1. Zr$_{2}$GeSiO$_{8}$ (C2/m): rigid-ion Morse (force field) mean atomic volume 10.8 Å³ per atom
2. CuRh$_{5}$ (P4/mmm), at 4 GPa: MACE-MPA-0 (machine-learned potential) mean atomic volume 13.6 Å³ per atom
3. Ti4As4Te3Se (C2): DFT-r2SCAN mean atomic volume 19.7 Å³ per atom
4. AgTi$_{3}$ (Pm-3n): DFT (LDA) mean atomic volume 15.8 Å³ per atom [lab value: AgTi3 (P4/mmm): volume 17.31 Å³/atom (diffraction)]
5. In3Al2AsN2P2 (Cm): DFT-HSE06 mean atomic volume 19.1 Å³ per atom
6. PbGe$_{5}$SiC (Pmm2): DFT-r2SCAN mean atomic volume 21.1 Å³ per atom
7. NbCrBa$_{2}$O$_{6}$ (Fm-3m): DFT-PBEsol (remark: not the ground state) mean atomic volume 12.7 Å³ per atom
8. InP (P6$_{3}$/mmc): DFT-PBEsol mean atomic volume 20.6 Å³ per atom [lab value: InP (F-43m): volume 25.41 Å³/atom (diffraction)]
9. Sn$_{2}$AgCo (P-3m1): HSE03+SOC mean atomic volume 19.6 Å³ per atom
10. Hf2TiZrN4 (P2/m): MACE-MPA-0 (machine-learned potential) mean atomic volume 11.4 Å³ per atom
11. Pd$_{4}$Mo (I4/m), (001) biaxial strain, ε = +3%: DFT-HSE06 mean atomic volume 15.0 Å³ per atom
12. CdMn$_{2}$Ge (I4mm): PET-OMat-S (machine-learned potential) mean atomic volume 15.9 Å³ per atom
13. CdCu$_{4}$Ca (F-43m): DFT-r2SCAN mean atomic volume 15.4 Å³ per atom
14. GaIn$_{2}$ScN$_{4}$ (C2/m): PET-MAD-S 1.6 (machine-learned potential) mean atomic volume 11.5 Å³ per atom
15. Y$_{2}$La$_{4}$O$_{9}$ (P3m1): PET-OMAD-S (machine-learned potential) mean atomic volume 15.3 Å³ per atom
16. ScAlN2 (P2/m): DFT-r2SCAN mean atomic volume 9.9 Å³ per atom
17. Cu$_{6}$Mg$_{2}$C (Fm-3m): DFT-PBEsol mean atomic volume 12.2 Å³ per atom
18. Zn$_{5}$S$_{2}$Se$_{2}$Te (Imm2): DFT-PBEsol mean atomic volume 22.1 Å³ per atom
19. CoVCrSi (F-43m): SevenNet-0 (machine-learned potential) mean atomic volume 11.7 Å³ per atom
20. Zn$_{2}$MgO$_{3}$ (P3m1), (0001) biaxial strain, ε = +3%: DFT-r2SCAN mean atomic volume 12.3 Å³ per atom
21. HgMg$_{3}$Se$_{4}$ (R-3m): MACE-MPA-0 (machine-learned potential) mean atomic volume 22.0 Å³ per atom
22. Rh$_{2}$CuYC (P4/mmm): DFT-PBEsol mean atomic volume 13.9 Å³ per atom
23. SiC (Cmmm): PET-OMat-S+D3(BJ) (machine-learned potential) mean atomic volume 14.5 Å³ per atom [lab value: SiC (R3m): volume 10.33 Å³/atom (diffraction)]
24. CuRuP (F-43m): MS0 mean atomic volume 13.3 Å³ per atom